Simulation summary

SnSe2 in I-42d, -1.5% uniaxial strain along [110] by vdW-DF2 (remark: doubtful: it relaxed to a cell whose proportions differ from the given one's by over 8%) -> V/N 35 Å³/atom [experiment: unstrained SnSe2 (P-3m1): volume = 25.64 Å³/atom (diffraction)]
Sc3Pt2Zn in P4/mmm by r²SCAN+SOC -> V/N 18 Å³/atom
MgCuO2 in P4/mmm by BLYP -> V/N 11 Å³/atom
Ga5PAs4 in I-4m2 by DD-RSH-CAM -> calculated E_g^dir 1.584 eV [experiment: GaP0.2As0.8 (alloy, F-43m): band gap = 1.65 eV (300 K, direct, electroreflectance)]
Zr4N3 in Cmmm, on the lattice of Ti4N3 by DFT-HSE06 -> density of electronic states g(E) within roughly 0.2 eV on either side of the Fermi level 0.306 states/eV per atom
NbGeP in P4/nmm by N12 -> density of electronic states g(E) within roughly 0.2 eV on either side of the Fermi level 0.260 states/eV per atom
Al2Y in I4/mmm, on the lattice of Mg2Y by DFT (LDA) -> density of electronic states g(E) within roughly 0.2 eV on either side of the Fermi level 0.898 states/eV per atom, mean Fermi velocity ⟨v_F⟩ 4.935 10⁵ m/s
Li2PtIn in F-43m by BEEF-vdW -> density of electronic states g(E) within roughly 0.2 eV on either side of the Fermi level 0.368 states/eV per atom, mean Fermi velocity ⟨v_F⟩ 8.536 10⁵ m/s
ScGa2 in P6/mmm by OFR2 -> density of electronic states g(E) within roughly 0.2 eV on either side of the Fermi level 0.382 states/eV per atom, mean Fermi velocity ⟨v_F⟩ 5.852 10⁵ m/s
CsSnTe2S in P1 by DFT-PBEsol (remark: doubtful: the cell and its end members may not have kept one structure) -> E_mix (ref. CsSnS3 and CsSnTe3, both P-1) 7.937 meV atom⁻¹
YSc2S3 in P-3m1 by DFT-r2SCAN -> V/N 19 Å³/atom
Y3Ru2Zn in P4/mmm by DFT-r2SCAN -> phonon-limited basal-plane resistivity at 300 K 14.98 uOhm cm, ρ_ph(300 K) along c 23.87 uOhm cm, electron-phonon coupling strength λ 0.435, average distance an electron travels between collisions at 300 K 8.007 nm
SrLa in P4/nmm, on the lattice of CaLa by DFT-PBEsol -> ρ_0λ along c 57.79 10⁻¹⁶ Ω m²
VTiCN in R3m by vdW-DF2 -> density of electronic states g(E) within roughly 0.2 eV on either side of the Fermi level 0.448 states/eV per atom, mean Fermi velocity ⟨v_F⟩ 3.992 10⁵ m/s, polarization-averaged intraband plasma energy 4.818 eV, intraband plasma frequency ω_p (E ∥ ab) 5.221 eV, intraband plasma energy for polarisation parallel to the c axis 3.889 eV, directionally averaged resistivity–mean free path product 9.566 10⁻¹⁶ Ω m²
Al4PSb3 in R3m by DFT-r2SCAN (remark: doubtful: two programs disagree under PBEsol) -> c-axis lattice parameter 41.69 Å
BaAu2GaGe in I-4m2, -2.25% biaxial strain in the (110) plane by DFT-HSE06 -> lowest ω_opt(Γ) (< 0 if imaginary) 54.10 cm-1